| Formula | Space group | Case | Functional | Remark | Result | measured |
|---|---|---|---|---|---|---|
| HfSSe | P3m1, trigonal | - | r2SCAN+D3(BJ) | - | a-axis lattice constant 3.690 Å; c 18.14 Å; mass per unit volume 6.745 g/cm3; mean nearest-neighbour distance 2.597 Å | - |
| K3Ta2PO9 | P-3m1, trigonal | - | r2SCAN meta-GGA | - | conduction-band effective mass 0.59 m0 | - |
| K2MoO2S2 (potassium dithiomolybdate) | C2/c, monoclinic | - | DFT (PBEsol) | - | ΔEf -1.55 eV per atom | - |
| CaB2ZrO6 | R-3c, rhombohedral | - | HSE06 hybrid DFT | - | minimum optical phonon frequency ω_min at the Γ point (imaginary modes negative) 59.05 1/cm | - |
| Cs3TaS2Se2 | Fmm2, orthorhombic | -2% biaxial strain parallel to (001) | r2SCAN meta-GGA | without LO-TO splitting | highest-frequency Γ mode without LO–TO splitting 433 1/cm | - |
| ScRuRh2B | P4/mmm, tetragonal | - | OFR2 | - | density of states within about 0.2 eV of the Fermi energy 0.503 states/eV per atom | - |
| La2Rh2AlSi | P4mm | on the lattice of La2Co2AlSi | r2SCAN meta-GGA | - | computed Eg 0.00 eV | - |
| InGa2AlSb4 | Amm2 | - | DFT (PBEsol) | - | minimum optical phonon frequency ω_min at the Γ point (imaginary modes negative) 31.89 1/cm | - |
| W2SeS2Te | Cm, monoclinic | uniaxial ε_[001] = +1%, ε⊥ = 0 | rVV10 | without LO-TO splitting | highest-frequency Γ mode without LO–TO splitting 389 1/cm | - |
| hexagonal ZrO | P-62m | - | optPBE-vdW | - | minimum optical phonon frequency ω_min at the Γ point (imaginary modes negative) 180.1 1/cm | - |
| Ag2Al2S3O | Pc | - | HSE06 hybrid DFT | - | ΔEf -1.16 eV per atom | - |
| Cs2K2OAt2 | I4/mmm | on the lattice of Cs2Rb2OAt2 | DFT (PBEsol) | doubtful | εs 10.3 | - |
| KNaAsH | P3m1, trigonal | - | optB88-vdW | - | computed Eg 0.69 eV | - |
| AuAsCO | P21/m, monoclinic | - | rVV10 | - | B0 14 GPa | - |
| Ba2SrO3 | Immm, orthorhombic | - | MACE-MPA-0+D3(BJ) (machine-learned potential) | - | volume per atom 19.9 Å^3/atom | - |
| CuGaGe | F-43m | - | r2SCAN meta-GGA | - | density of states within about 0.2 eV of the Fermi energy 0.304 states/eV per atom; average electron speed at the Fermi level 11.42 10⁵ m/s; GH 28.66 GPa; Young's modulus (Voigt–Reuss–Hill average) 78.11 GPa; elastic stiffness constant C11 120.6 GPa; elastic stiffness constant C12 82.23 GPa | - |
| CdZn5S5Se | P3m1, trigonal | - | r2SCAN meta-GGA | - | minimum optical phonon frequency ω_min at the Γ point (imaginary modes negative) 33.67 1/cm; average κL at room temperature 10.05 W/(m·K); 300 K lattice thermal conductivity (LTC) transverse to the c axis 11.56 W/(m·K); average lattice thermal conductivity of the isotopically pure crystal at room temperature 10.49 W/(m·K) | - |
| LaTaO4 (lanthanum tantalate) | I41/a, tetragonal | at 1.5 GPa | DFT (PBEsol) | without LO-TO splitting | highest-frequency Γ mode without LO–TO splitting 810 1/cm | LaTaO4 (P21/c) at ambient pressure: highest zone-centre phonon 832 cm⁻¹ (polycrystal, 97.5% dense, infrared reflectivity fit) |
| CuSnO3 (copper(II) stannate) | Pmma, orthorhombic | - | PBEsol+DMFT | - | max. long-lived d moment (PM state) 0.923 μ_B; max. d-shell μ_inst 0.970 μ_B | - |
| WMoAl10 | P312 | - | PBEsol+DMFT | - | max. long-lived d moment (PM state) 0.081 μ_B; max. d-shell μ_inst 1.726 μ_B; QP mass enhancement 1.032 | - |
| TiPtSi | P63mc, hexagonal | cell parameters taken from TiCoSi | r2SCAN meta-GGA | - | intrinsic resistivity at 300 K 37.0 μΩ·cm | - |
| InGaAsP | R3m | - | r2SCAN meta-GGA | - | mass per unit volume 4.908 g/cm3; mean nearest-neighbour distance 2.429 Å; a-axis lattice constant 4.080 Å; c 40.90 Å; average nearest-neighbor distance for phosphorus atoms 2.325 Å; average nearest-neighbor distance for arsenic atoms 2.325 Å | - |
| rocksaline MgMoN2 | - | -3% biaxial strain parallel to (10-10) | DFT (PBEsol) | - | volume per atom 9.1 Å^3/atom | unstrained MgMoN2 (P63/mmc): volume 9.68 Å³/atom (298 K, diffraction) |
| Sr2SiO4 (strontium orthosilicate) | Fddd, orthorhombic | - | r2SCAN meta-GGA | - | conduction-band effective mass 0.43 m0 | - |
| ScRhPd2 | P4/mmm, tetragonal | - | HSE06 hybrid DFT | - | θD^el 357.9 K | - |
| CoAs2 | P21/c | -0.5% uniaxial strain along [010] | HSE06 hybrid DFT | - | computed min. direct gap 0.385 eV | unstrained CoAs2 (P21/c): band gap 0.35 eV (thermal gap, approximate) |
| V2AlC MAX phase | P63/mmc | - | r2SCAN meta-GGA | without LO-TO splitting | highest-frequency Γ mode without LO–TO splitting 701 1/cm | - |
| MgCdZn5S7 | R3m, rhombohedral | - | r2SCAN meta-GGA | - | orientationally averaged effective hole mass (harmonic average) 0.621 m0 | - |
| Hf4BN3 | Pm-3m, cubic | - | OFR2 | - | ΔEf -1.73 eV per atom | - |
| CuAlTe2 (copper aluminum telluride) | Pm, monoclinic | at 1 GPa | DFT-LDA | - | computed min. direct gap 0.652 eV | CuAlTe2 (I-42d) at ambient pressure: band gap 2.06 eV |
| Sr2Ti2SnO8 | C2/m, monoclinic | - | G0W0+BSE | - | binding energy of the first direct exciton 1.054 eV; E_opt (first bright exciton) 4.336 eV; refractive index at λ = 589 nm from the Bethe–Salpeter equation 2.055 | - |
| TaRhPtCu | F-43m, cubic | - | AM05 | - | density of states within about 0.2 eV of the Fermi energy 0.742 states/eV per atom; average electron speed at the Fermi level 3.629 10⁵ m/s | - |